Within SCAN0, Sn2PtS3Se3 (P3m1, No. 156) ((0001)-plane biaxial strain: -1.6%) is found to have a computed E_g^dir of 2.802 eV.
Within DD-r2SCANH, Bi2TeO6 (Cmce, No. 64) (uniaxially strained by -1% along [010]) is found to have a computed bandgap of 3.17 eV.
Within WC, ordered GeSe0.6Te0.4 (R-3m, No. 166) (remark: doubtful: the gap is so narrow that the bands may be crossed or inverted) is found to have a computed bandgap of 0.13 eV.
Experimentally, Ar (Fm-3m) has a band gap of 14.2 eV (exciton series limit in absorption and reflection). Within GW (G₀W₀@r2SCAN), hexagonal close-packed argon is found to have a computed E_g^dir of 13.61 eV.
Lu2Re2C3 (C2/m, No. 12) was studied in PBEsol, where its volume per atom equals 13.4 Å^3/atom.
Within r²SCAN, W5Ge3 (I4/mcm, No. 140) ((001)-plane biaxial strain: -1%) is found to have a strain component in the direction normal to (001) of 0.967 %.
Hf3MoCo2Ge3 (Amm2) was studied in rSCAN (remark: doubtful: it includes the strain energy of another functional's geometry), where its formation enthalpy equals -0.60 eV per atom.
Within r²SCAN, ZrPt2Se6 (C2/m, No. 12) ((001)-plane biaxial strain: -2.4%) is found to have a computed bandgap of 0.73 eV.
Within r2SCAN+rVV10, MnMoS4Cl (P4/nmm, No. 129) is found to have a formation enthalpy of -0.64 eV per atom.
CrRu3Co2 (Amm2, No. 38) was studied in PBEsol, where its formation enthalpy equals 0.03 eV per atom.
Within HSE06, LaMnP2 (R-3m, No. 166) (remark: doubtful: it includes the strain energy of another functional's geometry) is found to have a formation enthalpy of -0.91 eV per atom.
Within r²SCAN, Ti2Cu3 (P4/nmm, No. 129) ((001)-plane biaxial strain: +1.2%) is found to have a net magnetic moment μ of 0.08 μB/atom.
Within LDA, Na2LiPSe4 (I-4, No. 82) is found to have a volume per atom of 23.4 Å^3/atom.
Within HSE06+D3, C7H5NO5 (P-1) (-0.8% biaxial strain in the (100) plane) is found to have a computed bandgap of 3.62 eV.
ScMnSi (P4/nmm, No. 129) was studied in PBEsol, where its net magnetic moment μ equals 0.66 μB/atom.
Within AM05, Fe2TeS6 (P4_2/mnm, No. 136) (at 10 GPa) is found to have a DOS within ~0.4 eV of E_F of 0.671 states/eV per atom, a degree of spin polarisation around E_F of -11.54 % and a maximum atom-resolved spin moment of 1.129 Bohr magnetons.
Within PET-OMat-S (machine-learned potential), NbPd2Al (P4/mmm, No. 123) is found to have a lowest zone-center optical phonon frequency (negative if imaginary) of 104.8 cm^-1.
Within CHGNet 0.3.0 (machine-learned potential), TiMnFePt (Pmmm) (+2.4% uniaxial strain along [001]) is found to have a volume per atom of 13.8 Å^3/atom.
Within r2SCAN+D3(BJ), C32H30O8S2 (P-1, No. 2) (at 2 GPa) (remark: doubtful) is found to have a m_e* of 3.67 m_e.
ThCr2Si2-type NpCo2Si2 was studied in OFR2 (remark: not the ground state), where its volume per atom equals 14.2 Å^3/atom.
Pt2VMo2Se10 (P-3m1, No. 164) was studied in HSE06, where its DOS within ~0.4 eV of E_F equals 0.234 states/eV per atom, its degree of spin polarisation around E_F equals 50.31 % and its maximum atom-resolved spin moment equals 1.800 Bohr magnetons.
Within r2SCAN+rVV10, Mg2Ge3ZnO6 (Pm, No. 6) is found to have an avg. NN distance at the Ge site (4 neighbors) of 2.018 Å.
Within r2SCAN+D3(BJ), Au2ClF3 (P-1, No. 2) is found to have a directionally averaged hole effective mass (harmonic mean) of 1.289 m_e.
AlHf2NbO8 (I-4m2, No. 119) ((001) biaxial strain, ε_∥ = -2.4%, ε_⊥ = 0) was studied in PBEsol, where its median optical transition energy equals 8.326 eV, its E(ε) − E(0) equals 21.90 meV atom⁻¹ and its mean in-plane stress (negative in compression) equals -12.48 GPa.
Within MACE-MPA-0 (machine-learned potential), Ta2CN (I4_1/amd, No. 141) is found to have an energy relative to the P3m1 phase of -364.3 meV atom⁻¹.
Within r²SCAN, Nb3MoRu2 (P4/mmm) (+1.5% uniaxial strain along [001]) is found to have an average transverse strain of -0.439 %.
Ni3Mg (I4/mmm, No. 139) was studied in PBEsol+SOC, where its net magnetic moment μ equals 0.26 μB/atom.
Experiment gives PuS (Fm-3m) a formation enthalpy of -105 kcal/mol (298 K). plutonium monosulfide (Pm-3m, No. 221) was studied in mBEEF, where its formation enthalpy equals -1.77 eV per atom.
CsAlS2 (C2/c, No. 15) (lattice parameters set to CsAlSe2 values) was studied in r²SCAN, where its isotropic shear modulus μ (Hill approximation) equals 6.28 GPa, its Hill Young's modulus E_H equals 15.51 GPa, its ν_VRH equals 0.235, its polycrystalline longitudinal sound velocity equals 2.604 km s⁻¹ and its polycrystalline shear wave velocity equals 1.533 km s⁻¹.
Within PET-OMat-S (machine-learned potential), Ta2W4C3N3 (P3m1, No. 156) (remark: without LO-TO splitting) is found to have a maximum zone-center phonon frequency (no LO-TO splitting) of 722 cm^-1.
Within PET-OMat-S (machine-learned potential), CoNi5 (C2/m, No. 12) ((001)-plane biaxial strain: -2%) is found to have an E(ε) − E(0) of 12.31 meV atom⁻¹ and a mean in-plane stress (negative in compression) of -9.557 GPa.
Within PBEsol, rock-salt TaC (Fm-3m) is found to have a DOS within ~0.2 eV of E_F of 0.304 states/eV per atom and a mean carrier speed at the Fermi energy of 9.814 10⁵ m/s.